Calculated properties

ScGe2InTe5 [P3m1] by vdW-DF-cx -> mean atomic volume 29.1 Å³ per atom
NaTl-type LiZn by DFT-LDA -> mean atomic volume 12.9 Å³ per atom [experiment: volume 15.14 Å³/atom (diffraction)]
MgCd2Zn3O6 [P3m1], +2% (0001) biaxial strain by MACE-MPA-0 (machine-learned potential) -> mean atomic volume 14.1 Å³ per atom
Ti [P6/mmm], +3% (10-10) biaxial strain by DFT (PBE) -> mean atomic volume 17.8 Å³ per atom [experiment: unstrained Ti (P63/mmc): volume 17.66 Å³/atom (diffraction)]
Ru2Ni2CuAl5 [P2/m], uniaxial [001] strain of +2.4% by PET-OMat-S (machine-learned potential) -> mean atomic volume 13.0 Å³ per atom
CaNi2O3 [Immm] by PBE+U -> mean atomic volume 10.8 Å³ per atom
SnGe2O6 [C2], C2 order with 67% unlike pairs by rigid-ion Morse (force field) -> mean atomic volume 18.2 Å³ per atom
Ca3ZnS4 [Pm-3m] by DFT (r2SCAN) -> mean atomic volume 21.7 Å³ per atom
Mg2GeCo3O6 [P3m1] by CHGNet 0.3.0 (machine-learned potential) -> mean atomic volume 10.3 Å³ per atom
Sr2TiNbO6 [P4/mmm], -2% biaxial strain in the (001) plane by RPBE -> mean atomic volume 12.7 Å³ per atom
PbHgTe2 [R-3m] by DFT-LDA -> mean atomic volume 29.0 Å³ per atom
corundum-type Cr2O3 by DFT (r2SCAN) -> mean atomic volume 9.7 Å³ per atom [experiment: volume 9.65 Å³/atom (diffraction)]
SiGe [P3m1] by DFT (PBE) -> mean atomic volume 21.9 Å³ per atom
Pb3HfNb2O9 [Cmmm], +0.5% (001) biaxial strain by WC -> mean atomic volume 13.6 Å³ per atom
CaTi2S4 [C2/m] by PET-OMat-S (machine-learned potential) -> mean atomic volume 20.4 Å³ per atom
AuTe2I [Pmma] by DFT (PBE) -> mean atomic volume 32.4 Å³ per atom [experiment: volume 30.24 Å³/atom (diffraction)]